Simulation summary

According to PET-MAD-S 1.6+D3(BJ) (machine-learned potential), Zn2PBr in R3m (+2% biaxial strain in the (0001) plane) (remark: without LO-TO splitting) has a highest zone-center phonon frequency of 375 cm-1. According to DFT-PBEsol, rhombohedral V2Zr2HfN5 in R-3m ((11-20) plane strained biaxially by +1.5%) has a density of states within about 0.2 eV of the Fermi level of 0.511 states/eV per atom, an energy relative to the unstrained cell of 7.197 meV/atom and a mean in-plane stress, positive in tension of 7.549 GPa. According to DFT-PBEsol, TiWCP in R3m (+1.2% biaxial strain in the (10-10) plane) has a strain normal to the (10-10) plane of -0.828 %. At the AM05 level, TaNbO4 in Cmmm (at 12 GPa) shows a density of states within about 0.2 eV of the Fermi level of 0.433 states/eV per atom. At the DFT-PBEsol level, monoclinic Mo5Ti in P2/m shows a density of states within about 0.2 eV of the Fermi level of 0.604 states/eV per atom. Experimentally, Si (Fd-3m) has a shear modulus of 65 GPa and a Young's modulus of 165 GPa (bulk). At the GFN1-xTB (tight binding) level, diamond cubic Si in Fd-3m shows a shear modulus (Hill average) of 46.99 GPa, a Young's modulus (Hill average) of 118.8 GPa and an energy relative to the R-3 structure of -177.8 meV/atom. Measurements on unstrained CaCd2P2 (P-3m1) find a band gap of 1.58 eV (powder, photoluminescence). At the WC level, CaCd2P2 in P-3m1 (+0.8% uniaxial strain along [11-20]) shows a calculated smallest direct gap of 0.812 eV. According to DFT-PBEsol, hexagonal TiSiC2 in P63mc has a density of 3.583 g/cm³, a mean distance to the nearest neighbour of 1.929 Å, a lattice constant a of 3.170 Å, a lattice constant c of 10.64 Å and a mean distance from the Ti site to its 4 nearest neighbours of 2.010 Å. According to PET-MAD-S 1.6+D3(BJ) (machine-learned potential), Sb4SeTe5 in C2/m (remark: without LO-TO splitting) has a highest zone-center phonon frequency of 182 cm-1. At the DFT (LDA) level, rhombohedral NiCo3Si8 in R-3m (at p = 20 GPa) shows a calculated band gap of 0.00 eV. According to GLLB-SC, rhombohedral Ca3AsPO8 in R3m has a mean electron effective mass of 0.59 m_e. According to rSCAN, rock-salt YAs in Fm-3m (-2.25% uniaxial strain along [001]) has a density of states within about 0.2 eV of the Fermi level of 0.084 states/eV per atom, an energy relative to the unstrained cell of 7.772 meV/atom and a uniaxial stress, positive in tension of -4.669 GPa.